Computed values

With DFT (PBEsol), we obtain for LiInO2 (lithium indate) in P3m1 a calculated band gap Eg of 2.35 eV. As measured, LiInO2 (I41/amd) has an optical gap of 4.0 eV (from a Tauc plot, at an unstated temperature, by diffuse reflectance, on a powder). With HSE06 hybrid DFT, we obtain for RbVCl6 in F-43m a calculated band gap Eg of 2.07 eV. Calculations on SnHfO3 in R3c (lattice parameters set to ZnHfO3 values) with rev-vdW-DF2 yield a calculated band gap Eg of 2.02 eV. Calculations on orthorhombic lanthanum yttriate in Pnma (P = 6 GPa) with B3LYP yield a calculated band gap Eg of 6.67 eV. With HSE12s, we obtain for Ti3Ag2NiGaAl2 in Amm2 a calculated band gap Eg of 0.00 eV. With HSE06 hybrid DFT, we obtain for Sc4Se3STe2 in C2 (ε_biax = -1% in the (010) plane) a calculated band gap Eg of 1.37 eV. Calculations on YGe3 in Cmcm (+1% [010] uniaxial strain) with DFT (PBEsol) yield a calculated band gap Eg of 0.00 eV. With r2SCAN meta-GGA, we obtain for RbZnSb in P-6m2 (lattice parameters set to KZnSb values) a calculated band gap Eg of 0.92 eV. With N12, we obtain for As5P3 in P3m1 a calculated band gap Eg of 0.00 eV. Calculations on NaGeN in P63mc with r2SCAN meta-GGA yield a calculated band gap Eg of 2.17 eV. Calculations on Pb5Au2O8 in I4/mmm with HSE12s yield a calculated band gap Eg of 0.73 eV. Calculations on SnHg3ZnTe5 in R3m with HSE06 hybrid DFT yield a calculated band gap Eg of 0.63 eV. With GW (G₀W₀@PBEsol), we obtain for CsZnTlF4 in I4mm a calculated band gap Eg of 6.55 eV. With HISS, we obtain for MgGaAlSeSTe2 in P1 (+1.5% biaxial strain in the (010) plane) a calculated band gap Eg of 2.96 eV. Calculations on BaP in P-6m2 with revPBE0 yield a calculated band gap Eg of 1.91 eV. With HSE06 hybrid DFT, we obtain for Rb2SeSO5 in P1 a calculated band gap Eg of 5.32 eV.